DFT results

Q: What does r2SCAN+rVV10 give for aluminum at the boron position (Al_B) (site 1 of 4) in FeNi5B6 (space group Amm2, #38) (1 in 18)?
A: The near-Fermi-level density of states (DOS, window half-width ≈ 0.4 eV) is 0.303 states/eV per atom, the spin polarisation of the electronic states near the Fermi level is -3.69 %, the net magnetic moment of the simulation cell (spin only) is 4.725 Bohr magnetons and the largest on-site spin moment is 1.624 Bohr magnetons.

Task: estimate the HSE06 result for ordered Si0.25Ge0.75O2 (space group P-4, #81).
Answer: cell volume per atom 16.2 Å3/atom

Task: estimate the r2SCAN result for the bcc iron (1 1 0) surface (space group Im-3m, #229) (9.9 Å film).
Answer: computed band-gap energy 0.00 eV
When bulk Fe (Im-3m) is measured, the band gap is 0 eV (a metal, no gap).

Task: estimate the PBEsol result for the MgY6Ru5 (0 0 1) surface (space group Immm, #71) (14.4 Å film).
Answer: workfunction 3.55 eV